Computed values

- SbGe₂BiSe₅ in P3m1: DFT (r2SCAN) (remark: doubtful: it includes the strain energy of another functional's geometry) enthalpy of formation -0.22 eV atom⁻¹
- Si7C6Ge in Cm: DFT-PBEsol enthalpy of formation 0.45 eV atom⁻¹
- K₂AgNbS₄ in Fddd: DFT-PBE enthalpy of formation -1.02 eV atom⁻¹
- SnMoSe₄ in P3m1: PET-MAD-S 1.6 (machine-learned potential) (remark: doubtful: it includes the strain energy of another functional's geometry) enthalpy of formation -0.36 eV atom⁻¹
- Ta₆WB₇ in C2/m: DFT (LDA) enthalpy of formation -0.68 eV atom⁻¹
- NaAg₂PS₄ in I-42m: DFT-PBE (remark: doubtful: it includes the strain energy of another functional's geometry) enthalpy of formation -0.43 eV atom⁻¹
- In₂Al₂AsSb₃ in Pmm2: DFT (r2SCAN) enthalpy of formation -0.28 eV atom⁻¹
- SbTaH₈ in Pmmm: DFT (r2SCAN) (remark: doubtful: it includes the strain energy of another functional's geometry) enthalpy of formation 0.34 eV atom⁻¹
- BiGaO₂Te in I4mm: DFT (r2SCAN) enthalpy of formation -0.90 eV atom⁻¹
- CuGe2SnO5 in P3m1: rev-vdW-DF2 enthalpy of formation -1.08 eV atom⁻¹
- MoReSe₄ in P-6m2: SevenNet-l3i5 (machine-learned potential) (remark: doubtful: it includes the strain energy of another functional's geometry) enthalpy of formation -0.36 eV atom⁻¹
- Zr₂Ni₂Ge₃Si in Pm: MACE-MPA-0 (machine-learned potential) enthalpy of formation -0.50 eV atom⁻¹
- ordered MoSe₁.₅Te₀.₅ in P3m1, P3m1 chemical order, 15% hetero-pairs: DFT (LDA) (remark: doubtful: it includes the strain energy of another functional's geometry) enthalpy of formation -0.58 eV atom⁻¹
- Hg₅ZnSSe₅ in Pm: PET-OMat-S (machine-learned potential) enthalpy of formation -0.26 eV atom⁻¹
- PbCaSb₄O₁₂ in P-31m: DFT-PBEsol enthalpy of formation -1.72 eV atom⁻¹
- Pt8GeSi7 in Cm: DFT (r2SCAN) (remark: doubtful: it includes the strain energy of another functional's geometry) enthalpy of formation -0.66 eV atom⁻¹
- NaV₆Au₂O₁₂ in P-3: PBE+U enthalpy of formation -1.92 eV atom⁻¹
- LaRh₂InBi in I4mm: DFT-PBE (remark: doubtful: it includes the strain energy of another functional's geometry) enthalpy of formation -0.40 eV atom⁻¹
- Li₂TaNbSe₆ in R3: DFT-PBEsol enthalpy of formation -0.81 eV atom⁻¹
- ordered Zr₀.₅Hf₀.₅O₂ in P2₁2₁2: DFT (r2SCAN) enthalpy of formation -3.83 eV atom⁻¹
- Sc₂InBN₄ in Cmmm: DFT (LDA) enthalpy of formation -0.85 eV atom⁻¹
- LiLaAg2 in P4/mmm: DFT-PBE enthalpy of formation -0.14 eV atom⁻¹
- Sr₂SnRuO₆ in P4/mmm: DFT-PBE enthalpy of formation -1.92 eV atom⁻¹
- magnesium dioxide in R-3m: MACE-MPA-0 (machine-learned potential) enthalpy of formation -1.80 eV atom⁻¹ [expt.: MgO2 (Pa-3): formation enthalpy -622 kJ/mol, or -2.15 eV/atom (298 K)]
- BaAl₂HfO₆ in Imm2: MACE-MPA-0+D3(BJ) (machine-learned potential) enthalpy of formation -3.17 eV atom⁻¹
- WMoSe₃Te in P3m1: DFT (LDA) (remark: doubtful: it includes the strain energy of another functional's geometry) enthalpy of formation -0.51 eV atom⁻¹
- Pt₂Si₃C₃Sn₂ in R3m: rev-vdW-DF2 enthalpy of formation 0.10 eV atom⁻¹
- NiSe, sheet: DFT-PBEsol enthalpy of formation -0.16 eV atom⁻¹
- In2GaP3 in P3m1: DFT-PBEsol enthalpy of formation -0.24 eV atom⁻¹
- TiNb in Cmmm: rev-vdW-DF2 (remark: doubtful: it includes the strain energy of another functional's geometry) enthalpy of formation 0.03 eV atom⁻¹
- zinc monosulfide in P6₃/mmc: DFT-PBEsol enthalpy of formation -0.52 eV atom⁻¹ [expt.: ZnS (F-43m): formation enthalpy -206 kJ/mol (298 K, thermochemical tables)]
- MoCo2 in Fd-3m: SevenNet-0 (machine-learned potential) enthalpy of formation -0.07 eV atom⁻¹